Simulation summary

| crystal | symmetry | case | functional | remark | result | measured |
|---|---|---|---|---|---|---|
| O8 P1 Sc2 V1 | I-4m2 | - | DFT-r2SCAN | - | volume per atom 11 Å3/atom | - |
| ZrCoGe2 | P4/nmm | - | vdW-DF2 | - | average DOS within approximately ±0.2 eV of the Fermi level 0.613 states/eV per atom | - |
| C5 Hf1 Mo2 Si2 | P3m1 | - | PET-OMAD-S (machine-learned potential) | without LO-TO splitting | highest optical phonon frequency at Γ 806 1/cm | - |
| ordered K0.5Na0.5AlGe | P4mm | - | DFT-PBEsol | - | frequency of the lowest Γ-point optical mode (negative values denote imaginary frequencies) 63.78 1/cm | - |
| As1 Cu2 Na1 Se4 | P-42m | - | PET-OMAD-S (machine-learned potential) | - | frequency of the lowest Γ-point optical mode (negative values denote imaginary frequencies) -128.4 1/cm | - |
| F6 Pd1 Zr1 | R-3 | at 3 gigapascals | r2SCAN+rVV10 | - | average DOS within approximately ±0.2 eV of the Fermi level 1.097 states/eV per atom | - |
| LaAlSe2 | Cm | at 6 GPa | DFT-HSE06 | doubtful | theoretical Eg 0.7 eV | - |
| Fe2 Ta1 | Fd-3m | - | DFT-HSE06 | - | theoretical Eg 0.0 eV | Fe2 Ta1 (P63/mmc): band gap = 0 eV (metallic, no gap) |
| Co5 Cu1 | Cmmm | (100) biaxial strain, ε = +0.75% | MACE-MPA-0 (machine-learned potential) | - | elastic strain energy 0.900 meV per atom; average in-plane stress (tensile positive) 1.693 GPa | - |
| ordered PbHgS0.5Te1.5 | C2/m | - | MACE-MPA-0 (machine-learned potential) | - | compression modulus 17 GPa | - |
| In2Al3AsSb4 | R3m | - | DFT-r2SCAN | - | volume per atom 30 Å3/atom | - |
| Ge2 Hf2 Mo1 | P4/mbm | - | DFT-HSE06 | - | enthalpy of formation -0.7 eV per atom | - |
| Co1 Fe2 | P-3m1 | - | MEAM (force field) | - | volume per atom 12 Å3/atom | - |
| Cu1 Ga4 Mn1 Sc2 | Amm2 | - | DFT (LDA) | - | net spin moment 0.3 μB per atom | - |
| Co4 In1 Sc5 | P4/mmm | - | DFT-r2SCAN | - | volume per atom 17 Å3/atom | - |
| Br5 Cs2 O1 Ta1 | I4mm | - | DFT-PBEsol | without LO-TO splitting | highest optical phonon frequency at Γ 914 1/cm | - |
| Mg4IrCu3 | P4/mmm | - | DFT-PBEsol | without LO-TO splitting | highest optical phonon frequency at Γ 318 1/cm | - |
| Co1 Pt4 Rh1 | Cmmm | - | DFT-PBEsol | - | unit cell dimension a 3.826 Å; lattice parameter b 11.55 Å; c-axis length 3.835 Å; density ρ 18.46 g/cm^3; average distance from each atom to its closest neighbor 2.660 Å | - |
| ZnSnBr6 | R-3 | - | BLYP | without LO-TO splitting | highest optical phonon frequency at Γ 167 1/cm | - |
| Ge1 Si2 | P-3m1 | (0001) biaxial strain, ε = +2.4% | GFN1-xTB (tight binding) | - | volume per atom 24 Å3/atom | - |
| La2Se2HF | P-6m2 | - | DFT-r2SCAN | - | elastic stiffness constant C13 42.50 GPa; elastic stiffness constant C33 121.2 GPa; elastic stiffness constant C44 48.27 GPa; VRH Poisson's ratio 0.250; speed of sound (longitudinal, polycrystalline) 4.847 km s⁻¹; S-wave velocity of the polycrystalline material 2.797 km s⁻¹ | - |
| CoNiAs | Pnma | - | DFT-r2SCAN | doubtful | enthalpy of formation -0.2 eV per atom | - |
| Ca1 Cu2 Sn2 | I4/mmm | - | DFT-PBEsol | - | volume per atom 21 Å3/atom | - |
| ordered RuAsTe0.5Se0.5 | P-1 | - | revM11 | - | theoretical Eg 6.2 eV | - |